Simulation summary

* trirutile Fe2TeO6: r²SCAN average volume per atom 10.8 Å3/atom; vs measured: volume = 10.69 Å³/atom (diffraction)
* CsTmZnTe3 (Cmcm): r²SCAN+rVV10 formation energy -1.29 eV atom⁻¹
* Ba2 Ce2 O5 (Ima2, no. 46): r²SCAN average volume per atom 20.0 Å3/atom
* Cd1 O8 V4 Zn1 (I-4, no. 82): HSE06 formation energy -2.39 eV atom⁻¹
* Fe11 Li2 N4 Pd3 (Pmmm, no. 47): r²SCAN net magnetic moment μ 1.58 μ_B/atom
* Br6 Cs2 Re1 (Fm-3m, no. 225): r²SCAN+rVV10 maximum local moment m_max 1.98 μB, saturation magnetization 0.00 T, energy of the lowest non-ferromagnetic order relative to the ferromagnetic state -11 meV per magnetic atom
* CsInTe2 (I4/mcm): GGA-PBE average volume per atom 41.9 Å3/atom; vs measured: CsInTe2 (C2/c): volume = 42.56 Å³/atom (293 K, diffraction)
* K3 O6 Sc1 (P6_3/m, no. 176): r²SCAN average volume per atom 17.8 Å3/atom
* Al1 Cu2 Li2 Sc1 (P3m1, no. 156), no spin: GGA-PBE density 3.80 g cm⁻³, energy of cohesion 3.20 eV atom⁻¹, density of states at the Fermi level 0.42 per eV per atom
* C3 Sn1 V4 (P6_3/mmc, no. 194): GGA-PBE net magnetic moment μ 0.00 μ_B/atom
* Gd1 Mo1 N4 Ti1 (C2/m, no. 12): r²SCAN density 7.50 g cm⁻³, E_hull (compound itself excluded from the hull) 68 meV per atom, energy of cohesion 6.04 eV atom⁻¹, density of states at the Fermi level 0.25 per eV per atom
* B4 Bi2 O9 (C2, no. 5): r²SCAN+rVV10 formation energy -2.19 eV atom⁻¹
* As3 Ba2 P1 Rh4 (P4mm, no. 99): r²SCAN density 7.45 g cm⁻³, E_hull (compound itself excluded from the hull) 2 meV per atom, energy of cohesion 4.76 eV atom⁻¹, density of states at the Fermi level 0.66 per eV per atom
* Ra2SbBr (I41/amd): HSEsol average volume per atom 44.8 Å3/atom
* F5 K2 Mn1 (P-1, no. 2): GGA-PBEsol (remark: the magnetic order is undecided) maximum local moment m_max 3.10 μB, saturation magnetization 0.36 T, energy of the lowest non-ferromagnetic order relative to the ferromagnetic state 0.0 meV per magnetic atom
* In1 Sc1 Sn2 (P4/mmm, no. 123): r²SCAN average volume per atom 23.8 Å3/atom